Computed values

compound & symmetry & system & functional & remark & computed band gap [eV] & measured \\
\hline
2H-tin disulfide & - & under biaxial strain of -3.6% in the (0001) plane & HSE06 & - & 2.12 & unstrained SnS2 (P-3m1): band gap = 2.28 eV (single crystal, XPS and inverse photoemission) \\
TiPtGe & F-43m & on the lattice of HfPtGe & LDA & - & 0.80 & - \\
Hf1 Se8 V3 & #1 & - & PBEsol & - & 0.00 & - \\
LuScSi2O7 & C2 & +1.6% biaxial strain in the (010) plane, other dimensions held & B3LYP & - & 6.84 & - \\
As1 Ga6 P5 & #25 & +1.6% biaxial (100) strain at constant perpendicular cell length & PBEsol+D3(BJ) & - & 1.21 & - \\
titanium dioxide & #14 & keeping the HfO$_2$ lattice & HSE06 & doubtful: a control may not isolate what it is meant to, or may not be quite as described & 4.11 & unstrained TiO2 (phase not stated): band gap = 3.2 eV (bulk) \\
Hf1 Mo1 Si4 Ti2 & #25 & P = 6 GPa & PBE & - & 0.00 & - \\
NaClF2 & R-3m & - & PBE0@PBE & - & 5.54 & - \\
ordered In$_{0.25}$Ga$_{0.25}$Al$_{0.5}$N & #111 & - & r2SCAN & - & 2.38 & - \\
S4 Sn1 Zr1 & - & 2D form & HSE06 & - & 1.17 & - \\
K2NiF4-type dicalcium silicate & #139 & - & HSE06@PBE & - & 6.40 & - \\
In2 N5 Sc2 Y1 & #71 & under biaxial strain of -0.8% in the (001) plane & HSEsol & - & 2.00 & - \\
Ba2ZrS4 & I4/mmm & +0.5% biaxial strain in the (001) plane & HSE06@PBE & - & 1.63 & - \\
BAlN2 & P-6m2 & - & HSE06@PBE & - & 3.34 & - \\
rutile tin dioxide & #136 & uniaxially strained by -3% along [001] & PBE & - & 1.17 & unstrained SnO2 (tetragonal, P42/mnm): band gap = 3.6 eV \\
ordered Sc$_{0.25}$Ga$_{0.25}$Al$_{0.5}$N & #111 & P = 10 GPa & HSE06 & - & 4.42 & - \\
ordered W$_{0.5}$Mo$_{0.5}$STe & #187 & P = 6 GPa & HSE06 & doubtful: the step to a band edge, which was taken from another method's bands, may not hold here & 0.31 & - \\
Ge1 Pd3 Pt3 Si2 & #38 & under biaxial strain of +2.4% in the (001) plane & rSCAN & - & 0.00 & - \\
Mg3 S1 Se2 & #36 & under biaxial strain of +1% in the (010) plane & HSE06@PBE & - & 3.79 & - \\
Sn2Ge3SiN8 & Cm & -1.2% uniaxial strain along [001] & r2SCAN & - & 1.63 & - \\
rubidium hexafluoromanganate(IV) & #225 & - & HSEsol & - & 5.57 & - \\
Pb2 Se3 Sn1 & #47 & P = 1.5 GPa & RPBE & - & 0.00 & Pb2 Se3 Sn1 (alloy, Fm-3m): band gap = 0.1 eV (film, doped, 2 K, infrared Landau-level magneto-spectroscopy) \\
ScAlO3 & R32 & +2% uniaxial strain along [0001] & r2SCAN0 & - & 7.62 & - \\
orthorhombic magnesium germanium nitride & - & - & PW91 & - & 2.88 & MgGeN2 (Pna21): band gap = 4.28 eV (film, optical transmittance) \\
strontium zirconate & #160 & - & r2SCAN+rVV10 & - & 3.97 & - \\
Al1 Bi1 Ga1 N1 & #25 & - & WC & - & 0.00 & - \\
Co1 Ni1 Pt1 Ru1 & #47 & keeping the FeCoPtNi lattice & PBEsol & - & 0.00 & - \\
As1 B2 Sb1 & #156 & - & HSE06@PBE & - & 1.19 & - \\
ordered Sn$_{0.25}$Si$_{0.75}$ & #160 & uniaxially strained by +0.5% along [11$\bar{2}$0] & HSE06 & - & 0.62 & - \\
Hf1 Mg4 O8 Si1 & #12 & - & HSE06@PBE & - & 5.03 & - \\
titanium monosilicide & #65 & under biaxial strain of +1.2% in the (100) plane & r2SCAN & - & 0.00 & unstrained TiSi (Pnma): band gap = 0 eV (metallic, no gap) \\
KFe2As2 & I4/mmm & -0.5% uniaxial strain along [100] & r2SCAN & - & 0.00 & unstrained KFe2As2 (I4/mmm): band gap = 0 eV (a metal, no gap) \\